First-principles data

1. silica (SiO2) [I-42d, No. 122]: DFT (PBE) volume 11 Å3/atom [observed: SiO2 (P3221): volume 12.57 Å³/atom (diffraction)]
2. double perovskite Ba2MgUO6: HSE06 hybrid DFT calculated smallest direct gap 4.05 eV, D_calc 7.16 g/cm^3
3. titanium trifluoride (TiF3) [Cmmm, No. 65]: r2SCAN+U volume 15 Å3/atom [observed: TiF3 (R-3c): volume 14.53 Å³/atom (diffraction)]
4. KMnO2 [C2/m]: r2SCAN+U+rVV10 volume 13 Å3/atom